{"formula": "Zr2GeSiTe8", "sg": "Pmmm", "xc": "DFT (PBEsol)", "V/N [Å^3/atom]": 31.0}
{"formula": "Re2Se3Te", "sg": "P3m1", "xc": "PBE+D3(BJ)", "theoretical band-gap energy [eV]": 0.00}
{"formula": "magnesium phosphide (Mg3P2)", "sg": "Pn-3m", "xc": "PET-OMat-S (machine-learned potential)", "V/N [Å^3/atom]": 21.8, "expt.": "volume = 20.75 Å³/atom (diffraction)"}
{"formula": "CdZnTe2", "sg": "P3m1", "xc": "Stillinger-Weber (force field)", "V/N [Å^3/atom]": 31.0}
{"formula": "Ru2NiCo", "sg": "R-3m", "xc": "DFT (PBEsol)", "V/N [Å^3/atom]": 12.0}
{"formula": "CsCl-type cobalt monosilicide", "sg": "Pm-3m", "xc": "RPBE", "near-Fermi-level density of states (DOS, window half-width ≈ 0.2 eV) [states/eV per atom]": 0.785, "average vF [10⁵ m/s]": 2.517, "spin polarization near EF [%]": -58.59, "elastic tensor component C11 [GPa]": 183.0, "elastic tensor component C12 [GPa]": 195.8, "elastic tensor component C44 [GPa]": 65.94}
{"formula": "SrZn2Sb2", "sg": "P-3m1", "xc": "DFT (PBEsol)", "near-Fermi-level density of states (DOS, window half-width ≈ 0.2 eV) [states/eV per atom]": 0.043}
{"formula": "Mg3CdZn4O8", "sg": "Pm", "case": "+1.5% biaxial strain in the (001) plane", "xc": "DFT (PBE)", "energy relative to the unstrained structure [meV/atom]": 3.066, "average in-plane stress (tensile positive) [GPa]": 2.568}
{"formula": "cubic strontium fluoride", "case": "biaxially strained by +1% in the (110) plane", "xc": "PBE+D3(BJ)+SOC", "remark": "without LO-TO splitting", "ω_max(Γ) [cm-1]": 293, "expt.": "unstrained SrF2 (fluorite, Fm-3m): highest zone-centre phonon = 383 cm⁻¹ (300 K)"}
{"formula": "KCo2SbAs", "sg": "I4mm", "case": "[001] axis strained uniaxially by -0.75%", "xc": "DFT (LDA)", "V/N [Å^3/atom]": 19.5}
{"formula": "Pb3SSe2", "sg": "Immm", "xc": "PET-OMat-S (machine-learned potential)", "V/N [Å^3/atom]": 29.0}
{"formula": "LuScSi2S7", "sg": "C2", "case": "under 8 GPa pressure", "xc": "PET-OMAD-S (machine-learned potential)", "V/N [Å^3/atom]": 19.4}
{"formula": "PbSnTe2", "sg": "Pmma", "case": "biaxially strained by -0.5% in the (001) plane", "xc": "optB88-vdW", "V/N [Å^3/atom]": 35.2}
{"formula": "MoReS4", "case": "two-dimensional crystal", "xc": "DFT (PBEsol)", "remark": "doubtful: the average over energy may be far from the value at the Fermi level itself, and can even change the other way", "near-Fermi-level density of states (DOS, window half-width ≈ 0.2 eV) [states/eV per atom]": 0.538}
{"formula": "Pd2RuIrGe2", "sg": "P-6m2", "xc": "DFT (LDA)", "remark": "doubtful: it includes the strain energy of another functional's geometry", "formation energy [eV/atom]": -0.18}
{"formula": "Cu2PtNi", "sg": "Cmmm", "xc": "PET-OMat-S (machine-learned potential)", "lowest optical-branch frequency at the BZ center (negative for an imaginary mode) [cm-1]": 83.23}